Calculated properties

According to PET-OMAD-S (machine-learned potential), In2Al5As6Bi [R3m] has a frequency of the lowest Γ-point optical mode (negative values denote imaginary frequencies) of 21.49 cm^-1.
According to GW (G0W0@r2SCAN), ordered Mg0.4Zn0.6S0.8Te0.2 [R3m] (biaxial ε_∥ = +0.75%, (0001) plane) has a calculated band gap of 1.75 eV.
According to PBEsol, Sc3Sn [P63/mmc] has a frequency of the lowest Γ-point optical mode (negative values denote imaginary frequencies) of 104.1 cm^-1.
At the HSE06 level, SnVTi2 [P4/mmm] shows an electronic density of states near the Fermi level (within about 0.2 eV) of 0.498 states/eV per atom, an avg. Fermi velocity v_F of 4.393 10⁵ m/s, a Hill-averaged shear modulus G_H of 57.04 GPa, a Hill Young's modulus E_H of 150.5 GPa, an elastic stiffness c11 of 203.1 GPa and an elastic stiffness c12 of 116.2 GPa.
At the r2SCAN+SOC level, ZrTa5 [Cmmm] (cell parameters taken from Ta5Nb) shows an electronic density of states near the Fermi level (within about 0.2 eV) of 1.409 states/eV per atom.
According to LDA, ordered Ti2Ge0.5Si0.5 [I422] has an electronic density of states near the Fermi level (within about 0.2 eV) of 0.524 states/eV per atom.
At the r2SCAN level, Ga2KF7 [Cmmm] (remark: doubtful) shows a m_h* (harmonic average over directions) of 4.009 m_0.
At the PBEsol+DMFT level, NiCaOS [Cmc21] shows a largest persistent d-electron local moment in the paramagnet of 0.690 μB, an instantaneous d-shell moment (maximum over sites) of 1.273 μB and a m*/m_band of 2.222.
Experiment gives MgBaGe (P4/nmm) a volume of 28.42 Å³/atom (diffraction). According to r2SCAN, MgBaGe [F-43m] has a mean atomic volume of 32.8 A^3/atom.
According to BEEF-vdW, ordered K3Au2Br0.5Cl0.5 [I4/mmm] has a m_h* (harmonic average over directions) of 0.315 m_0, a Hill-averaged shear modulus G_H of 8.26 GPa, a Hill Young's modulus E_H of 20.99 GPa, an elastic stiffness c11 of 25.41 GPa and an elastic stiffness c12 of 11.89 GPa.
At the HISS level, NbRhBi [F-43m] shows an electronic density of states near the Fermi level (within about 0.4 eV) of 0.541 states/eV per atom, an electron spin polarization in an energy window around E_F of 91.10 % and a highest spin moment of any atom of 0.926 μB.
At the r2SCAN+SOC level, LaAgZnGa2 [F222] shows a mean atomic volume of 20.3 A^3/atom.